Simulation summary

formula & space group & system & theory & remark & result & lab value \\
\hline
iodine pentafluoride & Cmc2$_{1}$ & 3 GPa & HSE06+D3 & - & theoretical minimum direct band gap 6.228 eV & - \\
NaTiSe$_{2}$ & C2/c & - & r²SCAN & - & ΔH$_{f}$ -1.30 eV/atom & - \\
BaFePdP$_{2}$ & F222 & with the lattice vectors of BaFeNiP$_{2}$ & MACE-MPA-0 (machine-learned potential) & - & bulk modulus B 102 GPa & - \\
SrPtPb & P2$_{1}$3 & - & PBEsol & - & volume per atom 29.3 A^3/atom & - \\
Ti$_{6}$C$_{3}$S$_{2}$ & C2/m & -1% biaxial strain parallel to (100) & HSEsol & - & electronic density of states near the Fermi level (within about 0.4 eV) 0.351 states/eV per atom; energy relative to the unstrained structure 2.619 meV per atom; average of the two in-plane principal stresses (tension taken as positive) -3.332 GPa & - \\
W$_{3}$Se$_{3}$S$_{2}$Te & Cm & sheared by +6.75% between the [100] and [010] axes & rev-vdW-DF2 & - & absorption edge at α = 10 μm⁻¹ 1.692 eV; R at 589 nm 44.46 %; refractive index at a wavelength of 589 nm 4.783; 589 nm extinction coefficient 1.002; refractive index at a wavelength of 193 nm 1.806; 193 nm extinction coefficient 2.382 & - \\
C$_{10}$H$_{10}$O$_{2}$S$_{2}$ & C2/c & -0.75% biaxial strain parallel to (010) & r2SCAN+rVV10 & - & energy relative to the unstrained structure 0.120 meV per atom; average of the two in-plane principal stresses (tension taken as positive) -0.292 GPa & - \\
Ir$_{2}$VAl & Fm-3m & - & LDA & - & net magnetic moment μ 0.43 μB/atom & - \\
YPd2Ge2 & P4/nmm & - & r²SCAN & - & theoretical band gap 0.00 eV & - \\
AgAuCu$_{2}$In$_{8}$ & I4/mmm & - & PET-OMat-S (machine-learned potential) & - & ΔH$_{f}$ -0.08 eV/atom & - \\
PbZn$_{2}$O$_{3}$ & Immm & 2.5 GPa & HSE06+BSE & - & binding energy E$_{bind}$ of the lowest momentum-direct exciton 0.318 eV; spectral position of the lowest-energy bright exciton 2.643 eV; n$_{BSE}$(589 nm) 2.784 & - \\
AlTiTaO$_{6}$ & P4$_{2}$nm & - & PBEsol & - & harmonic mean of the directional hole effective masses 1.914 m0 & - \\
Cd2HgS3 & I4/mmm & - & SevenNet-l3i5 (machine-learned potential) & - & volume per atom 21.2 A^3/atom & - \\
AuCl3 & P21/c & +2.25% biaxial strain in the (001) plane, other dimensions held & r2SCAN+D3(BJ) & - & absorption edge at α = 10 μm⁻¹ 1.902 eV; R at 589 nm 26.86 %; refractive index at a wavelength of 589 nm 2.736; 589 nm extinction coefficient 1.004; refractive index at a wavelength of 193 nm 1.673; 193 nm extinction coefficient 0.455 & - \\
MoSn2S2Se4 & P3m1 & - & OFR2 & - & R at 589 nm 30.85 %; refractive index at a wavelength of 589 nm 3.349; 589 nm extinction coefficient 0.677; refractive index at a wavelength of 193 nm 1.817; 193 nm extinction coefficient 2.467 & - \\
ZnCuAg3 & Cm & - & r²SCAN & - & average Cu-site bond length (12 nearest neighbors) 2.784 angstrom & - \\
In$_{3}$NP$_{2}$ & P3m1 & -1.6% biaxial strain parallel to (0001) & r²SCAN & - & energy relative to the unstrained structure 5.951 meV per atom; average of the two in-plane principal stresses (tension taken as positive) -2.610 GPa & - \\
Nb$_{6}$FeBi$_{2}$ & P-62m & - & r2SCAN+rVV10+SOC & - & electronic density of states near the Fermi level (within about 0.2 eV) 0.729 states/eV per atom & - \\
ordered In$_{0.75}$Ga$_{0.25}$Se & P3m1 & uniaxially strained by -1.6% along [11-20] & PET-OMat-S+D3(BJ) (machine-learned potential) & - & volume per atom 27.8 A^3/atom & - \\
AuLi$_{4}$ & I4/m & - & PBEsol & without LO-TO splitting & top zone-centre optical mode 414 cm-1 & - \\
C28H24N2O4Se4 & P-1 & - & HSE06+D3 & doubtful & electron band mass 1.21 m0 & - \\
Fe3Pd5 & P4/mmm & - & PET-OMat-S (machine-learned potential) & without LO-TO splitting & top zone-centre optical mode 241 cm-1 & - \\
Ga$_{2}$BPAs$_{2}$ & Imm2 & - & HSE06 & - & longest B–neighbour distance in the first coordination sphere 2.126 angstrom & - \\
ordered Mg$_{0.5}$Hg$_{0.5}$BeTe$_{2}$ & R3m & - & PBEsol & - & ΔH$_{f}$ -0.33 eV/atom & - \\
Cs$_{2}$LiYI$_{6}$ & Fm-3m & uniaxially strained by +2% along [110] & PBEsol & doubtful & harmonic mean of the directional hole effective masses 0.842 m0 & - \\
Pb2Hg3ZnS6 & P3m1 & - & TASK & - & harmonic mean of the directional hole effective masses 0.428 m0 & - \\
L21 MnCo$_{2}$Ge & - & -1% biaxial strain parallel to (111) & HISS & - & theoretical band gap 0.00 eV & unstrained MnCo2Ge (L21 Heusler, Fm-3m): band gap 0 eV (metallic, no gap) \\
C10H9BrClNO2 & P21 & - & HSE06+D3 & - & shortest C–neighbor distance in the first coordination shell 1.081 angstrom; longest C–neighbour distance in the first coordination sphere 1.499 angstrom & - \\
Sr$_{2}$Pb$_{3}$O$_{8}$ & C2/m & with the lattice vectors of Sr$_{2}$Sn$_{3}$O$_{8}$ & PBEsol & - & theoretical band gap 1.54 eV & - \\
zincblende beryllium oxide & - & - & PBEsol & - & energy relative to the P42/mnm phase -12.34 meV per atom & - \\
Cu$_{2}$CdGeSe$_{2}$Te$_{2}$ & C2 & -2.4% biaxial strain parallel to (010) & Hartree-Fock & - & theoretical minimum direct band gap 6.856 eV & - \\
Mn$_{3}$Sn & P6$_{3}$/mmc & - & HSE06 & - & net magnetic moment μ 2.64 μB/atom & - \\